Simulation summary

## hcp copper [P63/mmc]
GFN1-xTB (tight binding) results
volume: 14.0 Å³/atom
observed: Cu (Fm-3m): volume 11.81 Å³/atom (diffraction)

## cubic perovskite KNiF3 [Pm-3m], +1.2% uniaxial strain along [110]
PBE results
volume: 13.4 Å³/atom

## Zr2Ti3N5 [C2/m]
MACE-MPA-0 (machine-learned potential) results
volume: 10.7 Å³/atom

## LuGaO3 [P63/mmc]
SevenNet-l3i5 (machine-learned potential) results
volume: 12.1 Å³/atom

## Mo2WSe9 [P-3m1]
r2SCAN results
volume: 29.8 Å³/atom

## h-boron nitride, (0001) biaxial strain, ε = +1%
rev-vdW-DF2 results
volume: 9.1 Å³/atom
observed: unstrained BN (P63/mmc): volume 9.04 Å³/atom (diffraction)

## Sc3In2AlN6 [C2/m], (001) biaxial strain, ε = +3%
PET-OMat-S (machine-learned potential) results
volume: 12.1 Å³/atom

## ZnSnSe2 [Pm]
PBE results
volume: 27.6 Å³/atom